How well do first-principles methods describe inverse perovskite Sr3GeO (Pnma)?

Volume
- expt.: 25.73 Å³/atom (diffraction)
- calculated, r2SCAN: 25.79 Å³/atom
- calculated, r2SCAN+rVV10: 25.42 Å³/atom
- calculated, PBE: 26.3 Å³/atom
- calculated, PET-OMat-S+D3(BJ) (machine-learned potential): 25.47 Å³/atom
- calculated, PBE0: 25.8 Å³/atom
- calculated, MACE-MPA-0 (machine-learned potential): 25.88 Å³/atom
- calculated, PBEsol: 25.22 Å³/atom
- calculated, r2SCAN+D3(BJ)-ATM: 25.45 Å³/atom
- calculated, CHGNet 0.3.0+D3(BJ) (machine-learned potential): 25.53 Å³/atom
- calculated, HSEsol: 24.96 Å³/atom
- calculated, HSE06: 25.82 Å³/atom
- calculated, LDA: 24.31 Å³/atom
- calculated, PET-OMAD-S (machine-learned potential): 25.03 Å³/atom